At the r2SCAN+rVV10 level, Tl₂Ge₂S₃ [R3̄m, No. 166] shows a volume per atom of 23.5 Å³/atom. According to r²SCAN, GdRhSi3 [I4mm] has a volume per atom of 17.0 Å³/atom. At the r²SCAN level, the Lu-Y-Pt-Pb compound Lu₃Y₂Pt₂Pb [I4̄2m, No. 121] shows a volume per atom of 25.1 Å³/atom. According to r2SCAN+rVV10, K₃TlI₄ (potassium thallium iodide) [Pm3̄m, No. 221] has a volume per atom of 42.7 Å³/atom. At the GGA-PBE level, L12 TiNi₃ shows a volume per atom of 11.8 Å³/atom. As measured, TiNi3 (P63/mmc) has a volume of 11.67 Å³/atom (diffraction). According to r2SCAN+rVV10, La₂ScMgSb₂ (lanthanum scandium magnesium antimonide) [P4̄m2, No. 115] has a volume per atom of 28.2 Å³/atom. According to r²SCAN, the Lu-Pt-Cu compound Lu₂Pt₂Cu [P4/mbm, No. 127] has a volume per atom of 19.6 Å³/atom. According to r²SCAN, Na3PO4 [I-43m] has a volume per atom of 11.8 Å³/atom.